r2SCAN gives Mn substituting for Ti in ZnTi (space group P4/mmm) (1/16 substitution) a unit-cell edge length a of 2.816 angstrom, a cell parameter along the c axis of 3.860 angstrom, a mean distance between the dopant and its 12 nearest neighbours of 2.775 angstrom and a lattice volume change on a per-atom basis of 0.660 %. HSE06 predicts that CaRb2H4 (space group I4/mmm) has a unit-cell edge length a of 4.497 angstrom, a cell parameter along the c axis of 14.80 angstrom, a density ρ of 2.385 g/cm^3, an average distance from each atom to its closest neighbor of 2.453 angstrom and a mean nearest-neighbour (NN) distance of rubidium for a coordination number of 9 of 3.132 angstrom. Experimentally, it has a = 4.498, c = 14.829 Å (293 K, neutron powder diffraction). PBEsol gives Ag substituting for Cu in In3CuSr (space group I4mm) (1/5 substitution) a unit-cell edge length a of 4.527 angstrom, a cell parameter along the c axis of 11.96 angstrom, a mean distance between the dopant and its 5 nearest neighbours of 2.765 angstrom and a lattice volume change on a per-atom basis of 1.448 %. r2SCAN gives C substituting for N (next to 2 Ga and 2 In) in ordered In0.25Ga0.75N (space group P-4m2) (1/16 substitution) a unit-cell edge length a of 3.251 angstrom, a cell parameter along the c axis of 9.389 angstrom, a mean distance between the dopant and its 4 nearest neighbours of 2.066 angstrom and a lattice volume change on a per-atom basis of 0.577 %. r2SCAN gives GaRuSr (space group P4/nmm) a unit-cell edge length a of 4.586 angstrom, a cell parameter along the c axis of 6.782 angstrom, a density ρ of 6.018 g/cm^3, an average distance from each atom to its closest neighbor of 2.703 angstrom and a closest atom–atom distance of 2.496 angstrom. r2SCAN gives Cd substituting for Zn (site 2 of 3) in Hg5Zn3Te8 (space group P1) (1 in 6) a unit-cell edge length a of 4.540 angstrom, a unit-cell parameter b of 10.15 angstrom, a cell parameter along the c axis of 12.03 angstrom, a mean distance between the dopant and its 4 nearest neighbours of 2.837 angstrom and a lattice volume change on a per-atom basis of 1.290 %. r2SCAN gives GaFe4Ti5 (space group P4/mmm) a unit-cell edge length a of 2.941 angstrom, a cell parameter along the c axis of 15.31 angstrom, a density ρ of 6.675 g/cm^3, an average distance from each atom to its closest neighbor of 2.564 angstrom and a closest atom–atom distance of 2.543 angstrom. r2SCAN predicts that Cs2SiF6 (space group Fm-3m) has a unit-cell edge length a of 8.885 angstrom. In experiments on Cs2SiF6 (Fm-3m), a = 8.89 Å. r2SCAN gives Hg2Zn2STe3 (space group Cm) a unit-cell edge length a of 16.20 angstrom, a unit-cell parameter b of 4.370 angstrom and a cell parameter along the c axis of 7.524 angstrom. PBEsol gives Sn5Ga3Ba2 (space group C222) a unit-cell edge length a of 7.310 angstrom, a unit-cell parameter b of 7.347 angstrom and a cell parameter along the c axis of 10.40 angstrom. r2SCAN predicts that AgPt2Ge (space group C2/m) has a unit-cell edge length a of 8.355 angstrom, a unit-cell parameter b of 8.044 angstrom, a cell parameter along the c axis of 5.619 angstrom, a density ρ of 14.74 g/cm^3, an average distance from each atom to its closest neighbor of 2.514 angstrom and a mean nearest-neighbour (NN) distance of silver for a coordination number of 13 of 2.907 angstrom. r2SCAN predicts that Al6Co (space group Fmmm) has a unit-cell edge length a of 3.920 angstrom, a unit-cell parameter b of 3.924 angstrom, a cell parameter along the c axis of 26.54 angstrom, a density ρ of 3.592 g/cm^3, an average distance from each atom to its closest neighbor of 2.635 angstrom and a mean nearest-neighbour (NN) distance of cobalt for a coordination number of 12 of 2.558 angstrom. r2SCAN gives GaPt9Hf2 (space group P4/mmm) a unit-cell edge length a of 3.982 angstrom and a cell parameter along the c axis of 11.89 angstrom. r2SCAN predicts that Pt2Ir7La3 (space group C2/m) has a unit-cell edge length a of 9.325 angstrom, a unit-cell parameter b of 5.385 angstrom and a cell parameter along the c axis of 9.423 angstrom. PBEsol gives Ru substituting for Ir in CrIr3 (space group Pm-3m) (1 in 24) a unit-cell edge length a of 3.775 angstrom, a mean distance between the dopant and its 12 nearest neighbours of 2.661 angstrom and a lattice volume change on a per-atom basis of -0.166 %. r2SCAN gives delta′-NbN (space group P63/mmc) a unit-cell edge length a of 2.970 angstrom and a cell parameter along the c axis of 5.581 angstrom. Experiment gives it a = 2.968, c = 5.549 Å (δ', anti-NiAs type, 298 K). PBEsol predicts that a film, in (10-10) orientation, of Al5V (t_film ≈ 13 Å, surface ∥ parent {11-20}_hex) has a unit-cell edge length a of 4.865 angstrom, a unit-cell parameter b of 8.794 angstrom, an average distance from each atom to its closest neighbor of 2.689 angstrom and a thickness d from the bottommost to the topmost atom of 11.18 angstrom. r2SCAN predicts that Zn substituting for In in Rh3In (space group I4/mmm) (1 in 8) has a unit-cell edge length a of 3.940 angstrom, a cell parameter along the c axis of 7.672 angstrom, a mean distance between the dopant and its 12 nearest neighbours of 2.709 angstrom and a lattice volume change on a per-atom basis of -1.178 %. PBEsol predicts that CoFeSi (space group P-62m) has a unit-cell edge length a of 5.856 angstrom, a cell parameter along the c axis of 3.369 angstrom, a density ρ of 7.113 g/cm^3, an average distance from each atom to its closest neighbor of 2.286 angstrom and a closest atom–atom distance of 2.220 angstrom. HSE06 predicts that P substituting for As in BaGe2As2 (space group P42mc) (12.5% P) has a unit-cell edge length a of 7.827 angstrom, a cell parameter along the c axis of 8.679 angstrom, a mean distance between the dopant and its 2 nearest neighbours of 2.329 angstrom and a lattice volume change on a per-atom basis of -0.895 %. r2SCAN predicts that Ge substituting for Mg in akimotoite (MgSiO3) (space group R-3) (1 in 8) has a unit-cell edge length a of 4.747 angstrom, a cell parameter along the c axis of 13.88 angstrom, a mean distance between the dopant and its 6 nearest neighbours of 2.256 angstrom and a lattice volume change on a per-atom basis of 3.029 %. r2SCAN gives N substituting for O (site 2 of 3) in Ti8CO4 (space group P-4m2) (1 in 8) a unit-cell edge length a of 4.218 angstrom, a cell parameter along the c axis of 8.447 angstrom, a mean distance between the dopant and its 6 nearest neighbours of 2.068 angstrom and a lattice volume change on a per-atom basis of 0.357 %. r2SCAN gives Ti5Li4O12 (space group C2/c) a unit-cell edge length a of 8.354 angstrom, a unit-cell parameter b of 8.317 angstrom, a cell parameter along the c axis of 13.17 angstrom and a β angle of the conventional unit cell of 108.0 deg. r2SCAN gives S substituting for As (site 3 of 5) in Al4In2PAs5 (space group Cm) (1/15 substitution) a unit-cell edge length a of 13.57 angstrom, a unit-cell parameter b of 4.062 angstrom, a cell parameter along the c axis of 11.54 angstrom, a mean distance between the dopant and its 4 nearest neighbours of 2.544 angstrom and a lattice volume change on a per-atom basis of -0.588 %. r2SCAN predicts that Zn substituting for Cd (site 1 of 7) in Cd7S6Se (space group R3m) (1/21 substitution) has a unit-cell edge length a of 4.163 angstrom, a cell parameter along the c axis of 71.48 angstrom, a mean distance between the dopant and its 4 nearest neighbours of 2.375 angstrom and a lattice volume change on a per-atom basis of -1.202 %. r2SCAN gives Nb substituting for Ti in RhTi2 (space group I4/mmm) (x_Nb = 2.78%) a unit-cell edge length a of 3.050 angstrom, a cell parameter along the c axis of 9.828 angstrom, a mean distance between the dopant and its 14 nearest neighbours of 2.907 angstrom and a lattice volume change on a per-atom basis of 0.262 %. PBEsol predicts that AgF3 (space group Pnma) has a unit-cell edge length a of 5.717 angstrom, a unit-cell parameter b of 8.003 angstrom, a cell parameter along the c axis of 5.649 angstrom, a density ρ of 4.237 g/cm^3, an average distance from each atom to its closest neighbor of 2.031 angstrom and a closest atom–atom distance of 2.031 angstrom. r2SCAN gives ordered In0.75Ga0.25As0.75Sb0.25 (space group R3m) a unit-cell edge length a of 4.325 angstrom and a cell parameter along the c axis of 42.35 angstrom. r2SCAN predicts that B1 ScS has a unit-cell edge length a of 5.218 angstrom, a density ρ of 3.601 g/cm^3, an average distance from each atom to its closest neighbor of 2.609 angstrom and a mean nearest-neighbour (NN) distance of scandium for a coordination number of 6 of 2.609 angstrom. Experimentally, it has a = 5.192 Å (NaCl type) and a density of 3.66 g/cm³ (NaCl type, 298 K). r2SCAN gives ordered LaPd2In0.5Al1.5 (space group C222) a unit-cell edge length a of 6.198 angstrom, a unit-cell parameter b of 6.523 angstrom and a cell parameter along the c axis of 10.13 angstrom. r2SCAN predicts that CuAg2 (space group C2/m) has a unit-cell edge length a of 4.118 angstrom, a unit-cell parameter b of 4.116 angstrom and a cell parameter along the c axis of 16.44 angstrom. r2SCAN predicts that Cd substituting for Sc (site 2 of 5) in ZrSc12Mg3 (space group P4/mmm) (1/24 substitution) has a unit-cell edge length a of 4.606 angstrom, a cell parameter along the c axis of 18.16 angstrom, a mean distance between the dopant and its 12 nearest neighbours of 3.187 angstrom and a lattice volume change on a per-atom basis of -0.895 %.